Computed values

When sulfurous anhydride (Aea2) (at 2 gigapascals) is calculated with DD-PBE0, the computed minimum direct band gap is 6.976 eV.
We ran DSH on AlF₆Ir (R3̄) and found that its computed minimum direct band gap is 7.527 eV.
We ran HSE06 on Ge₃SeTe₂ (Immm) and found that its computed minimum direct band gap is 0.412 eV.
We ran evGW0@PBEsol on As₂Ba₄NPZn₂ (Pm) (-1.5% (001) biaxial strain, out-of-plane dimension fixed) and found that its computed minimum direct band gap is 1.048 eV.
When CsHI2 (I4/mcm) (-1.5% uniaxial strain along [100]) is calculated with RS-DDH, the computed minimum direct band gap is 5.951 eV.
When I₆In₂NaY (R3) is calculated with WC, the computed minimum direct band gap is 2.440 eV.
When CdSe₂Zn (R3m) is calculated with LDA, the computed minimum direct band gap is 0.433 eV. Measurements on CdSe2Zn (alloy, F-43m) find a band gap of 2.1 eV (experimental value quoted from Adachi's 2009 compilation).
When NaCaSbCl6 (P312) is calculated with TASK, the computed minimum direct band gap is 4.450 eV.
When Li₂Lu₂PbPd₂Si (R3m) is calculated with SCAN0, the computed minimum direct band gap is 1.795 eV.
When Cd₆HgTe₇ (I4̄m2) is calculated with HSE06, the computed minimum direct band gap is 1.211 eV.
When β-SnSe (Cmcm) is calculated with GLLB-SC, the computed minimum direct band gap is 0.714 eV. In experiments on SnSe (orthorhombic (GeS-type, Pnma)), the smallest direct gap is 1.07 eV (single crystal, 20 K, photoreflectance).
When Ba₂SrTe₃ (P3̄m1) is calculated with HSE06, the computed minimum direct band gap is 2.868 eV and the directional harmonic mean hole mass ⟨1/mh*⟩⁻¹ is 0.384 m0.